DFT results

We ran GGA-PBEsol on the (110) surface of B2 KCl [Pm-3m] (10.9 Å film) and found that its electron affinity is 1.39 eV. In experiments on KCl (Fm-3m), the electron affinity is 0.413 eV. We ran LDA on a sheet of SiS2 [P21/c] (1 layer) and found that its electron affinity is 3.54 eV. We ran GGA-PBEsol on the (010) facet of ZnCd2MgS4 [Cm, #8] (film thickness 8.0 Å) and found that its electron affinity is 3.94 eV. When a (110) slab of CdTe (thickness ≈ 14 Å, Se substituted for the outermost Te) is calculated with HSE06@PBE, the electron affinity is 4.06 eV. When the (11-20) facet of wurtzite AlP (film thickness 5.8 Å) is calculated with HSE, the electron affinity is 4.26 eV. We ran LDA on a 2D sheet of MoSeTe [R3m, #160] (3 layers thick) (remark: doubtful) and found that its electron affinity is 5.59 eV. We ran HSE06@PBE on the (100) facet of BiLiSeTe [Pmn21, #31] (film thickness 4.5 Å) and found that its electron affinity is 3.40 eV. When a 2D sheet of MoWO6 [Pm, #6] (2 layers thick) is calculated with GGA-PBE (remark: doubtful), the electron affinity is 7.10 eV. We ran GGA-PBE on the (11-20) facet of AlScN2 [P-6m2, #187] (film thickness 7.0 Å) and found that its electron affinity is 2.26 eV. When the (11-20) facet of ZnHgS2 [P3m1, #156] (film thickness 7.9 Å) is calculated with GGA-PBEsol, the electron affinity is 4.37 eV. When the (10-10) facet of BiLi3 [P63/mmc, #194] (film thickness 8.3 Å) is calculated with GGA-PBE, the electron affinity is 3.52 eV. When the (11-20) facet of Al2SrSi2 [P-3m1, #164] (film thickness 10.4 Å) is calculated with r²SCAN, the electron affinity is 3.43 eV. When the (100) surface of Cu2CdTiS4 [I-42m] (13.6 Å film) is calculated with GGA-PBE, the electron affinity is 5.65 eV. When a sheet of Mo2SSe3 [Pmn21] (1 layer) is calculated with HSEsol (remark: doubtful), the electron affinity is 4.10 eV. When a 2D sheet of ZrHf2S6 [C2/m, #12] (1 ML) is calculated with RPBE, the electron affinity is 5.04 eV. We ran GGA-PBE on the (010) facet of PdLi2O2 [Immm, #71] (film thickness 5.7 Å) and found that its electron affinity is 3.25 eV. We ran r²SCAN on a sheet of Ga2SeTe (remark: doubtful) and found that its electron affinity is 4.03 eV. When a (110) slab of MgTe (thickness ≈ 12 Å, Se substituted for the outermost Te) is calculated with r²SCAN, the electron affinity is 3.60 eV. When the (010) surface of Si2GeN4 [P21/m] (4.4 Å film) is calculated with revPBE, the electron affinity is 4.86 eV. When a 2D sheet of alpha-GeSe [Pnma, #62] (4 layers thick) is calculated with RPBE, the electron affinity is 3.49 eV. Experiment gives GeSe (Pnma) an electron affinity of 4.27 eV (ionisation energy less the band gap). We ran PBE0@PBE on the (10-10) facet of AlInO3 [P63/mmc, #194] (film thickness 5.6 Å) and found that its electron affinity is 3.78 eV. When the (100) surface of MgSiO3 [C2/m] (10.4 Å film) is calculated with GGA-PBE, the electron affinity is 3.42 eV. We ran PBEsol+D3 on a (11-20) film of BeSiP2 (about 11 Å thick (on the ordered crystal's own axes)) and found that its electron affinity is 5.06 eV. We ran HSE on the (11-20) facet of BAlN2 [P3m1, #156] (film thickness 5.7 Å) and found that its electron affinity is 2.39 eV.